Computed values

- (110)-oriented monoclinic ZnCrF5 surface (space group C2/c, monoclinic): r2SCAN+U E_surf 0.5 J m-2
- hexagonal Mn2Co3Si (space group P6_3/mmc, hexagonal), double counting: fixed, bands: r2scan, kelvin: 600: r2SCAN+DMFT at 600 K with a fixed double counting, paramagnetic band gap of the paramagnetic state from DMFT 0.0 eV, largest persistent on-site moment along one axis in the paramagnetic DMFT solution 3.29 μB, largest DMFT instantaneous local moment m_inst along the spin quantisation axis 3.52 μB
- MgMnTe2 (space group P-4m2), transition: Néel: HSE06 fit to orders molecular-field Néel point (HSE06 fit to ordered spin states) 159 K, paramagnetic Curie temperature θp by energy-mapping analysis with HSE06 -159 K, HSE06 spin-wave bandwidth from exchange constants fitted to magnetic orderings 16 meV, HSE06 magnon velocity vm by the energy-mapping method 8.5 km s⁻¹
- tetragonal RbNaS (space group P4/nmm, tetragonal): r2SCAN+rVV10 shear modulus μ 13 GPa, E-modulus 34 GPa
- tetragonal VRh8 (space group I4/mmm, tetragonal): r2SCAN shear modulus μ 157 GPa, E-modulus 396 GPa
- monoclinic Rb3BS3 (space group P2_1/c, monoclinic): r2SCAN+rVV10 shear modulus μ 9 GPa, E-modulus 22 GPa
- rhombohedral FeGa (space group R-3m, rhombohedral): r2SCAN formation energy from the elements -0.1 eV/atom
- orthorhombic NdFe2Al (space group Pmma, orthorhombic): r2SCAN formation energy from the elements -0.2 eV/atom
- cubic ordered Mg0.25Cd0.75S (space group P-43m, cubic): the RPA on formation and cohesion (on r2SCAN's orbitals) atomisation energy per atom within the random phase approximation (RPA) 2.93 eV/atom, E_f (RPA) -1.01 eV/atom
- cubic CaMo2O4 (space group Fd-3m, cubic): r2SCAN+U+rVV10 shear modulus μ 22 GPa, E-modulus 63 GPa
- triclinic NaBaP3O9·3H2O (space group P-1, triclinic): r2SCAN0 atomic volume 12 Å³/atom [measured: volume = 11.88 Å³/atom (diffraction)]
- Ta3AlC (space group Pm-3m): r2SCAN (remark: the magnetic order is undecided) magnetization M 0.2 Bohr magnetons per atom
- K-struvite (KMgPO4·6H2O): HSE06 calculated direct band gap 6.65 eV
- (331)-oriented cubic WTc2Si surface (space group Fm-3m, cubic): r2SCAN E_surf 2.9 J m-2
- cubic Mg3FeO4 (space group Pm-3m, cubic): derived from the RPA on the spins' coupling (on r2SCAN+U's orbitals) absolute RPA energy difference between the ferromagnetic state and the lowest-energy competing magnetic order 75 meV per magnetic atom
- trigonal TiNb2C3 (space group P-3m1, trigonal): the RPA on formation and cohesion (on r2SCAN's orbitals) (remark: from hcp Ti) E_f (RPA) -0.77 eV/atom
- La3Ni2Ge2 (space group Immm): r2SCAN magnetization M 0.0 Bohr magnetons per atom
- Ca3Pd7C2 (space group R-3m): r2SCAN bulk modulus B0 112 GPa
- Pb3SnTe4 (space group Pm-3m), (310) surface: r2SCAN+rVV10 E_surf 0.4 J m-2
- triclinic LiNb2O5 (space group P-1, triclinic): r2SCAN theoretical density 5.17 g cm⁻³, formation energy ΔEcp relative to the most competing phases 21 meV atom⁻¹, cohesive energy 6.34 eV/atom
- (111)-oriented cubic In3CrO6 surface (space group Ia-3, cubic): r2SCAN ionization energy 5.2 eV
- Mn3Co4Al (space group I4/mmm): r2SCAN atomic volume 11 Å³/atom
- monoclinic Zr2TiN2 (space group C2/m, monoclinic): r2SCAN atomic volume 14 Å³/atom
- InGa3O6 (space group P-1): r2SCAN formation energy from the elements -2.0 eV/atom